Calculated properties

- CSi7 in Cm: DFT (PBEsol) average volume per atom 17.2 Å³ per atom
- MgCdSn2O6 in R3, under biaxial strain of +1% in the (0001) plane: MACE-MPA-0 (machine-learned potential) average volume per atom 12.7 Å³ per atom
- Zn2GeSiN4 in P21: DFT (PBEsol) average volume per atom 10.8 Å³ per atom
- Hg6S5Te in P3m1: MACE-MPA-0 (machine-learned potential) average volume per atom 28.7 Å³ per atom
- In6PAs3Sb2 in P3m1, under biaxial strain of +2.4% in the (0001) plane: SevenNet-0 (machine-learned potential) average volume per atom 25.5 Å³ per atom
- cubic K3Sb in Fm-3m, at 1 GPa: PBE+D3 average volume per atom 35.8 Å³ per atom; vs measured: K3Sb (Fm-3m) at ambient pressure: volume 38.29 Å³/atom (diffraction)
- cubic strontium titanate in Pm-3m: DFT (PBE) average volume per atom 12.3 Å³ per atom; vs measured: volume 11.91 Å³/atom (diffraction)
- BST50 in Fm-3m: DFT (PBE) average volume per atom 12.6 Å³ per atom
- 6H-cadmium iodide in P-3m1: DFT-LDA average volume per atom 32.2 Å³ per atom; vs measured: CdI2 (P3m1): volume 35.48 Å³/atom (diffraction)
- Ti4NbN5 in R-3m, +3% [0001] uniaxial strain: GFN1-xTB (tight binding) average volume per atom 8.7 Å³ per atom
- BeCdSi2P4 in I-4, pressure: 16 GPa: DFT (PBEsol) average volume per atom 16.3 Å³ per atom
- NaAgAs in P63/mmc: WC average volume per atom 19.2 Å³ per atom
- Tl2NiSnTe4 in I-42m: PET-OMat-S (machine-learned potential) (remark: doubtful: it relaxed to a cell whose proportions differ from the given one's by over 8%) average volume per atom 32.5 Å³ per atom
- Fe3Cu5 in P4mm: DFT (PBEsol) average volume per atom 11.3 Å³ per atom
- Hf2Ti2AlN3 in P-3m1, under biaxial strain of -0.75% in the (0001) plane: PET-MAD-S 1.6 (machine-learned potential) average volume per atom 12.4 Å³ per atom
- Ba2SnRuO6 in Fm-3m: optB86b-vdW average volume per atom 13.8 Å³ per atom